* Na2ZnV2O7 (P-421m): r²SCAN+SOC r2SCAN gap with the coupling 3.58 eV
* triclinic silver dimolybdate: r²SCAN+SOC r2SCAN gap with the coupling 1.99 eV [expt.: band gap = 2.63 eV (diffuse reflectance)]
* K3OAt (Pm-3m): r²SCAN+SOC r2SCAN gap with the coupling 1.24 eV
* FrAu<sub>3</sub>Se<sub>2</sub> (#164): r²SCAN+SOC r2SCAN gap with the coupling 1.97 eV
* RbBe2(BO3)F2 (R-3c): r²SCAN+SOC r2SCAN gap with the coupling 6.74 eV [expt.: RbBe2(BO3)F2 (R32): optical gap = 8.18 eV (UV absorption edge)]
* CsPaUO<sub>6</sub> (#74): r²SCAN+SOC r2SCAN gap with the coupling 1.95 eV
* CsPb<sub>3</sub>Cl<sub>7</sub> (#12): r²SCAN+SOC r2SCAN gap with the coupling 2.99 eV
* Cs<sub>2</sub>HBr (#160): r²SCAN+SOC r2SCAN gap with the coupling 3.35 eV
* LuAg(SO<sub>4</sub>)<sub>2</sub> (#11): r²SCAN+SOC r2SCAN gap with the coupling 3.60 eV
* La3BeInS7 (P63): r²SCAN+SOC r2SCAN gap with the coupling 2.01 eV
* Tl2CeCu2S4 (C2/m): r²SCAN+SOC r2SCAN gap with the coupling 0.30 eV
* K<sub>2</sub>SnO<sub>2</sub> (#19): r²SCAN+SOC r2SCAN gap with the coupling 2.67 eV